Computed values

K2HAsO4·6H2O in #9 / r2SCAN (remark: signs depend on the cell's orientation) / piezoelectric polarisation per unit strain, e31 -0.01 C m⁻² / piezoelectric polarisation per unit strain, e32 0.10 C m⁻² / piezoelectric polarisation per unit strain, e33 -0.05 C m⁻² / piezoelectric polarisation per unit strain, e35 0.12 C m⁻²
orthorhombic tungsten telluride / r2SCAN+rVV10 / mean on-site force constant Φ_ii of W 276 N/m / mean on-site force constant Φ_ii of Te 148 N/m
AlTaO4 (aluminium tantalate) in #60, T/K = 300 / r2SCAN / phononic part of the thermal conductivity 11 W/m·K / isotopically pure lattice thermal conductivity 11 W/m·K / κ_L at 100 nm grain size 7.2 W/m·K / lattice thermal diffusivity (D_lat) 3.9 mm²/s / volumetric specific heat at constant volume 2.89 MJ/(m³ K) / heat-capacity-weighted anharmonic linewidth (% of frequency) 1.2; vs measured: AlTaO4 (C2/m): thermal conductivity = 3.9 W/(m K) (polycrystal, 94.5% dense, 298 K, laser flash with DSC heat capacity)
SiP2S6 in #146 / r2SCAN+rVV10 and r2SCAN / Raman shift Δν̃ of the most intense peak 384 cm⁻¹ / percentage share of the strongest Raman line in the spectrum's area 48 / scattering efficiency of the most intense Raman band 2900 ×10⁻⁹ per cm per sr / total Raman scattering efficiency 6100 ×10⁻⁹ per cm per sr / average electronic dielectric constant 6.49